{"formula": "Ba6Sr4Mg2Ga2OsTa2W3O30", "sg": "Immm", "xc": "r2SCAN+U, of the electrons alone, at long wavelengths", "refraction index": 2.519, "refractive index anisotropy (Δn)": 0.748}
{"formula": "MgGa2As2(10-17) slab", "sg": "No. 166", "xc": "r²SCAN", "surface formation energy [J m-2]": 0.63}
{"formula": "Fe3Pt", "sg": "No. 223", "xc": "r²SCAN", "crystallographic density Dx [g cm⁻³]": 11.42, "ΔE vs. competing phases [meV per atom]": -2, "E_coh per atom [eV per atom]": 5.13, "DOS at the Fermi level [per eV per atom]": 0.51}
{"formula": "Mn4Co3Ni", "sg": "No. 229", "xc": "r²SCAN", "G [GPa]": 111, "Young's modulus [GPa]": 280}
{"formula": "NiV2N3", "sg": "No. 193", "xc": "r²SCAN", "crystallographic density Dx [g cm⁻³]": 6.52, "ΔE vs. competing phases [meV per atom]": 171, "E_coh per atom [eV per atom]": 5.46, "DOS at the Fermi level [per eV per atom]": 0.22}
{"formula": "NaCu2SiS2F3", "sg": "No. 81", "xc": "HSE06", "net magnetic moment μ [μ_B/atom]": 0.00}
{"formula": "ZrN", "sg": "No. 194", "xc": "r²SCAN", "E_form [eV per atom]": -1.82, "experiment": "ZrN (Fm-3m): formation enthalpy = -368.4 kJ/mol (298 K)"}
{"formula": "RhIrSe3", "sg": "No. 148", "xc": "r2SCAN+rVV10", "E_form [eV per atom]": -0.42}
{"formula": "Ti2VB3", "sg": "Cmcm", "xc": "r²SCAN", "ρ(300 K) for 8 nm × 8 nm wire from r2SCAN [uOhm cm]": 14.0}
{"formula": "LiAgAl2Se4", "sg": "No. 82", "xc": "HSE06+D3", "computed energy band gap [eV]": 3.34}
{"formula": "LiScIrSb", "sg": "No. 216", "xc": "r2SCAN with the gap of HSE06, with independent particles", "extinction coefficient k of the film at 365 nm": 2.29, "film n at 365 nm": 3.54}
{"formula": "VF2", "sg": "No. 62", "xc": "r2SCAN+U", "crystallographic density Dx [g cm⁻³]": 3.85, "ΔE vs. competing phases [meV per atom]": 28, "experiment": "VF2 (P42/mnm): density = 3.96 g/cm³ (293 K)"}
{"formula": "PdScTe(310) slab", "sg": "No. 216", "xc": "r²SCAN", "workfunction [eV]": 3.93}
{"formula": "NiS", "sg": "No. 198", "xc": "r²SCAN", "volume per atom [Å^3/atom]": 15.2, "experiment": "NiS (R3m): volume = 14.02 Å³/atom (diffraction)"}
{"formula": "Mn6Ti5Ge7O30", "sg": "P-1", "xc": "HSE06, on the structure from r2SCAN+U, of the electrons alone, at long wavelengths", "refraction index": 2.010, "refractive index anisotropy (Δn)": 0.121}
{"formula": "Li3Ti4PdPt3In3Sn", "sg": "No. 160", "xc": "HSE06, on the structure from r2SCAN+rVV10", "HSE06 electronic dielectric constant": 18.94}
{"formula": "CoNi4Zn2Si8", "sg": "C2/m", "xc": "GGA-PBEsol", "ω_log [meV]": 21.4, "clean-limit London penetration depth [nm]": 43, "clean-limit coherence length [nm]": 1349, "twice the first moment of the Eliashberg function α²F(ω) [meV²]": 337}
{"formula": "Ti3B4C", "sg": "No. 194", "case": "spin-orbit: if heavy", "xc": "r²SCAN", "ρph(300 K) along the best-conducting direction (r2SCAN, SOC-corrected where applicable) [uOhm cm]": 7.94, "ratio of worst-direction to best-direction resistivity in r2SCAN, after any SOC correction": 1.03, "phonon-limited resistivity at 77 K from the Ziman formula (r2SCAN, including any spin-orbit correction) [uOhm cm]": 0.22, "phonon-limited TCR at 300 K (r2SCAN, including any SOC correction) [% per K]": 0.549, "τ_Drude (300 K, r2SCAN, SOC-corrected where applicable) [fs]": 49.7, "r2SCAN plasma energy including any spin-orbit correction [eV]": 3.49}
{"formula": "Ti6SnTe", "sg": "No. 200", "xc": "r2SCAN+rVV10", "volume per atom [Å^3/atom]": 17.8}
{"formula": "BaSr2BiF4(201) slab", "sg": "No. 123", "xc": "r²SCAN", "surface formation energy [J m-2]": 0.50}
{"formula": "Hf3Si2N3", "sg": "No. 139", "xc": "GGA-PBEsol", "net magnetic moment μ [μ_B/atom]": 0.00}
{"formula": "TiV2O4", "sg": "No. 227", "xc": "r2SCAN+U", "bulk modulus K [GPa]": 181}
{"formula": "KNbS2", "sg": "P-6m2", "xc": "HSE06", "computed energy band gap [eV]": 1.13}
{"formula": "Na2SrCaHg2Bi2", "sg": "No. 122", "xc": "r2SCAN+rVV10", "volume per atom [Å^3/atom]": 28.7}
{"formula": "Sc4O5", "sg": "No. 87", "case": "spin-orbit: if heavy", "xc": "r²SCAN", "ρph(300 K) along the best-conducting direction (r2SCAN, SOC-corrected where applicable) [uOhm cm]": 21.27, "ratio of worst-direction to best-direction resistivity in r2SCAN, after any SOC correction": 1.77, "phonon-limited resistivity at 77 K from the Ziman formula (r2SCAN, including any spin-orbit correction) [uOhm cm]": 1.43, "phonon-limited TCR at 300 K (r2SCAN, including any SOC correction) [% per K]": 0.460, "τ_Drude (300 K, r2SCAN, SOC-corrected where applicable) [fs]": 9.1, "r2SCAN plasma energy including any spin-orbit correction [eV]": 4.23}
{"formula": "ordered Mg0.5Zn0.5O", "sg": "No. 156", "xc": "r²SCAN", "E_form [eV per atom]": -2.25}
{"formula": "Mg3NiAs2", "sg": "No. 186", "xc": "a learned potential, on a structure that the potential relaxed and DFT didn't", "V_MLIP (MLIP-relaxed geometry, not DFT-relaxed) [Å^3/atom]": 17.82, "energy of formation ΔEf from a machine-learned interatomic potential at the geometry optimized with that potential rather than DFT [eV per atom]": -0.529, "MLIP energy above competing phases (MLIP-relaxed structure, no DFT relaxation) [meV per atom]": 132}
{"formula": "MoO3", "sg": "No. 4", "case": "wavelength: 355, thickness: 2000, diameter: 50, bias: 3, gap: HSE06, bands: semilocal", "xc": "AMSET (on r2SCAN's bands)", "remark": "without piezoelectric scattering", "electron drift mobility in the photodiode [cm²/Vs]": 43.4, "μp in the photodiode [cm²/Vs]": 7.2}
{"formula": "Cu9Cd3GeSb3Se13", "sg": "R3", "xc": "r²SCAN", "volume per atom [Å^3/atom]": 22.9}
{"formula": "Ag2VO2(AsO4)", "sg": "No. 2", "xc": "r2SCAN+rVV10", "net magnetic moment μ [μ_B/atom]": 0.00}
{"formula": "Pr2BC2(110) slab", "sg": "No. 12", "xc": "r²SCAN", "workfunction [eV]": 2.49}
{"formula": "Ta3O6(BO3)", "sg": "Imma", "xc": "HSE06", "net magnetic moment μ [μ_B/atom]": 0.00}